ScTiTaOs$_4$Al (312) (P4/mmm) / r2SCAN / work function: 4.1 eV
iron(III) antimonate (P2/c) / r2SCANh / calculated energy band gap: 3.3 eV
Lu$_{15}$IrO$_{24}$ (R$\bar{3}$) / r2SCAN / crystallographic density D$_x$: 9.58 g/cm3 / energy above the convex hull of competing phases: 32 meV/atom / cohesive energy (E$_{coh}$): 7.09 eV/atom
Li$_2$MgC$_3$ (P$\bar{4}$n2) / r2SCAN / crystallographic density D$_x$: 1.89 g/cm3 / energy above the convex hull of competing phases: 47 meV/atom / cohesive energy (E$_{coh}$): 4.63 eV/atom
B$_2$AsP (Pna2$_1$), point defect H$_{\mathrm{i}}$ / the study of a defect (r2SCAN, against HSE06's band edges) / E$_f$(defect) at E$_F$ = (E$_V$ + E$_C$)/2 for the most favorable chemical potentials: 2.85 eV
Zr36ReAl17C18 (P-6m2) / r2SCAN / crystallographic density D$_x$: 5.54 g/cm3 / energy above the convex hull of competing phases: 78 meV/atom / cohesive energy (E$_{coh}$): 6.41 eV/atom / density of states at the Fermi energy: 0.37 per eV per atom
Co$_3$Ir (0001) (P6$_3$/mmc) / r2SCAN / work function: 5.1 eV
CsHf2Ta5Bi (P4/nmm) / r2SCAN+rVV10 / shear modulus G: 25 GPa / E: 64 GPa
cobalt arsenic sulfide (221) (P2$_1$3), treated as non-magnetic / r2SCAN (remark: may be polar) / E$_{surf}$: 1.5 J m-2
strontium tetraborate (Pmn2$_1$) / HSE06 / calculated lowest direct bandgap: 9.59 eV
yttrium monoaluminate (Ia$\bar{3}$) / r2SCAN / compression modulus: 170 GPa [observed: YAlO3 (Pnma): bulk modulus 204 GPa (room-temperature measured value quoted from Poirier)]
Ge2SeS (Pmn21) / r2SCAN+rVV10 / compression modulus: 30 GPa
ZrMnZn$_4$ (F$\bar{4}$3m) / r2SCAN / crystallographic density D$_x$: 7.47 g/cm3 / energy above the convex hull of competing phases: 65 meV/atom / cohesive energy (E$_{coh}$): 2.65 eV/atom / density of states at the Fermi energy: 0.44 per eV per atom
Bi$_{31}$TcAs$_{16}$S$_{32}$ (Pm) / r2SCAN+rVV10 / heat of formation: -0.3 eV/atom
B$_2$CS (Pmc2$_1$) / r2SCAN / compression modulus: 216 GPa
ThTaN3 (R3m) / r2SCAN / crystallographic density D$_x$: 11.04 g/cm3 / cohesive energy (E$_{coh}$): 7.24 eV/atom
Li2Ba2Mg2Al2GeSiN8 (P-4) / HSEsol / atomic volume: 12 A^3/atom
Ta$_4$GeC$_3$ (01$\bar{1}$8) (R$\bar{3}$m) / r2SCAN / E$_{surf}$: 1.9 J m-2
CsSnP3 (R-3m), (0001) surface / band alignment in G0W0 (on r2SCAN's bands) / IP (G0W0): 2.77 eV / G0W0 electron affinity of the most stable surface: 0.56 eV
thallium gallium selenide (P$\bar{4}$m2) / HSE06 / calculated lowest direct bandgap: 0.72 eV
Sc$_2$GeSe (001) (I4$_1$/amd) / r2SCAN / E$_{surf}$: 0.8 J m-2
KLiPt$_4$Al$_8$ (R$\bar{3}$m) / r2SCAN / heat of formation: -0.8 eV/atom
Ir(HF$_2$)$_3$ (Im$\bar{3}$) / r2SCAN+rVV10 / atomic volume: 13 A^3/atom
Co$_6$Ga$_2$N (I4/mmm) / r2SCAN / heat of formation: -0.1 eV/atom